Calculated properties

At the DFT-PBEsol level, SrLi2Y3S6 (C2/m) shows a lowest Γ-point phonon frequency excluding acoustic modes (imaginary reported as negative) of 106.0 cm-1.

At the DFT-r2SCAN level, lead hafnate (PbHfO$_3$) (R3c, No. 161) shows a strong-absorption onset (α = 10 μm⁻¹) of 4.046 eV, a spectral reflectance at 589 nm of 17.44 %, a refractive index at 589 nm of 2.434, an optical extinction coefficient at a wavelength of 589 nm of 0.000, a refractive index at 193 nm of 2.671 and an optical extinction coefficient at a wavelength of 193 nm of 1.635.

According to PBEsol+DMFT, Hf$_5$TaVC$_3$ (P3m1, No. 156) (under 3 GPa) has a largest long-lived d-shell local moment in the paramagnetic state of 1.464 Bohr magnetons, a maximum equal-time d-shell moment of 2.352 Bohr magnetons and a ratio of the quasiparticle effective mass to the band mass of 1.771.

According to PET-OMat-S (machine-learned potential), MnIr$_3$Ga$_4$ (Im-3m, No. 229) (remark: not the ground state) has a bulk elastic modulus of 166 GPa.

At the BLYP level, CoPd$_5$ (R32, No. 155) shows a density of states within about 0.2 eV of the Fermi energy of 1.321 states/eV per atom, a spin polarization ratio near the Fermi energy of -68.26 % and a highest spin moment of any atom of 2.154 Bohr magnetons.

At the DFT-PBEsol level, Sc4NiIn3 (P4/mmm) (spins alternating (100) planes) shows a volume per atom of 19.9 Å3/atom.

According to r²SCAN+D3(BJ), AuAlBrI$_3$ (P1, No. 1) (remark: doubtful: this method may have relaxed the cell to another structure than the given one) has a calculated VBM–CBM gap of 2.67 eV.

According to DFT-r2SCAN, Sr2Zn2GeSn (P-6m2) has a volume per atom of 26.4 Å3/atom.

According to AM05, TiCo4Ge3 (I4/mmm) has a heat of formation of -0.35 eV/atom.

At the MACE-MPA-0 (machine-learned potential) level, ordered Ge$_{0.25}$Si$_{0.75}$ (P-4m2, No. 115) (constrained to the SnSi$_3$ lattice) shows an arithmetic mean of the Voigt and Reuss shear moduli of 37.63 GPa, an E$_{Hill}$ of 87.92 GPa, a C$_{11}$ of 104.3 GPa, a C$_{12}$ of 11.17 GPa, a C$_{13}$ of 23.15 GPa and a C$_{33}$ of 75.56 GPa.

According to CHGNet 0.3.0 (machine-learned potential), Co7Ni2Cu (P3m1) has a volume per atom of 10.9 Å3/atom.

At the DFT-r2SCAN level, ordered Tl$_2$Se$_{0.5}$S$_{0.5}$ (R-3m, No. 166) shows a volume per atom of 32.7 Å3/atom.

At the DFT-PBEsol level, VPd6In (P4/mmm) shows a transverse elastic wave velocity in the polycrystal of 2.686 km s⁻¹ and a Debye temperature from elastic constants of 364.4 K.

At the Hartree-Fock level, Na$_2$CdBr$_4$ (Cmmm, No. 65) shows a calculated VBM–CBM gap of 11.13 eV.

At the DFT-HSE06 level, Ta3ZnN (Cmcm) (at 2 GPa) shows a volume per atom of 14.0 Å3/atom.

At the DFT-PBEsol level, V$_4$Pd (Fmmm, No. 69) shows a volume per atom of 13.3 Å3/atom.

At the DFT-PBEsol level, Cs$_2$AgSiBr$_5$Cl (I4mm, No. 107) shows a heat of formation of -1.20 eV/atom.

At the DFT-PBEsol level, NaMgAsI$_6$ (P312, No. 149) shows a lowest Γ-point phonon frequency excluding acoustic modes (imaginary reported as negative) of 28.24 cm-1, a ⟨ε$_∞$⟩ of 5.610, a polarization-averaged long-wavelength refractive index of 2.369 and an extraordinary minus ordinary refractive index of -0.219.

At the DFT-r2SCAN level, Sc2GaSb (Cmcm) (-3.6% uniaxial strain along [001]) shows an a of 4.225 angstrom, a b lattice parameter of 21.93 angstrom, a c-axis length of 3.879 angstrom, a calculated density of 5.200 g cm⁻³, a mean nearest-neighbour distance of 2.788 angstrom and a longest Sc–X distance (X = first-shell neighbor) of 3.221 angstrom.

According to SevenNet-0 (machine-learned potential), Pd$_4$PtNi$_5$ (C2/m, No. 12) has a heat of formation of 0.03 eV/atom.

At the WC level, W$_3$CrMn$_8$ (P3m1, No. 156) shows a density of states within about 0.4 eV of the Fermi energy of 1.310 states/eV per atom.

According to DFT (LDA), Nb$_3$MoCo$_2$Cu$_2$ (P4mm, No. 99) has a density of states within about 0.2 eV of the Fermi energy of 1.042 states/eV per atom.

According to DFT-r2SCAN, Na$_2$GaBO$_4$ (I-4, No. 82) has a volume per atom of 10.6 Å3/atom.

At the DFT-r2SCAN level, TiMnIrNi (P42/mmc) shows a calculated density of 10.85 g cm⁻³, a mean nearest-neighbour distance of 2.630 angstrom, an a of 3.944 angstrom, a c-axis length of 6.960 angstrom and a Ni-site bond length averaged over the 8 nearest neighbours of 2.630 angstrom.

At the HSEsol level, TiNiAl6 (C2) (-2.4% uniaxial strain along [100]) shows a calculated VBM–CBM gap of 0.00 eV.

At the r²SCAN+rVV10 level, Ir$_6$GaAl$_5$ (Cmmm, No. 65) shows a density of states within about 0.4 eV of the Fermi energy of 0.330 states/eV per atom.

According to SG4, Ag$_8$In$_2$Sb (C2/m, No. 12) (remark: doubtful: it includes the strain energy of another functional's geometry) has a heat of formation of 0.06 eV/atom.

At the DFT (LDA) level, PoBiBr (P3m1, No. 156) (+3% strain applied along the [11-20] axis) shows an electron effective mass m* of 0.12 mₑ.

According to DFT-PBEsol, strontium hafnium selenide (SrHfSe$_3$) (Cmcm, No. 63) has an electron effective mass m* of 0.22 mₑ.

According to PBEsol+DMFT, MnPb$_2$ (I4/mcm, No. 140) (constrained to the MnSn$_2$ lattice) has a largest long-lived d-shell local moment in the paramagnetic state of 2.424 Bohr magnetons and a maximum equal-time d-shell moment of 2.893 Bohr magnetons.

According to DD-RSH-CAM, hafnium oxide (HfO$_2$) (Pca2$_1$, No. 29) has a calculated VBM–CBM gap of 7.07 eV. Experimentally, HfO2 (amorphous) has a band gap of 5.7 eV (electron energy loss spectroscopy).

At the DFT-r2SCAN level, C$_{12}$H$_{30}$I$_4$N$_2$ (C2/m, No. 12) (under 1.5 GPa) (remark: without LO-TO splitting) shows an ω$_{max}$(Γ) of 3183 cm-1. Experimentally, C12H30I4N2 (C2/m) at ambient pressure has a highest zone-centre phonon of 3011 cm⁻¹ (ATR infrared).